Calculated properties

| formula | symmetry | theory | result | lab value |
|---|---|---|---|---|
| CrGe2F6 | No. 15 | r2SCAN+U+rVV10 | electron mass (at 27° from the normal to the ab plane) 1.6 m_e; electron mass (along b) 5.0 m_e; electron mass (at 2° from [10−1]) 6.2 m_e | - |
| Fr2Ga2As2O7 | No. 44 | DFT-r2SCAN | electron mass (along a) 0.58 m_e; electron mass (along c) 1.3 m_e; electron mass (along b) 1.6 m_e | - |
| YAg2SbSe4 | P2/m | DFT-r2SCAN | electron mass (along b) 0.15 m_e; electron mass (along c) 0.26 m_e; electron mass (normal to the bc plane) 0.41 m_e | - |
| CsMgVI6 | No. 5 | r2SCAN+U+rVV10 | electron mass (at 2° from the normal to the bc plane) 2.7 m_e; electron mass (along b) 4.6 m_e | - |
| Sr2RhTeO6 | No. 12 | DFT-r2SCAN | electron mass (along b) 14 m_e; electron mass (at 5° from c) 18 m_e; electron mass (at 5° from the normal to the bc plane) 49 m_e | - |
| RbLaCdCl6 | P-31c | r2SCAN+rVV10 | electron mass (in the ab plane) 1.2 m_e; electron mass (along c) 5.5 m_e | - |
| Bi2S3 | No. 12 | r2SCAN+rVV10 | electron mass (at 3° from a) 0.11 m_e; electron mass (along b) 0.33 m_e; electron mass (at 3° from the normal to the ab plane) 0.65 m_e | Bi2S3 (Pnma): electron mass 0.76 m_e (polycrystal, 3.4e+19 carriers per cm³, 295 K) |
| Cs2Sr3Br8 | No. 12 | r2SCAN+rVV10 | electron mass (along b) 0.39 m_e; electron mass (at 5° from c) 0.43 m_e; electron mass (at 5° from the normal to the bc plane) 0.46 m_e | - |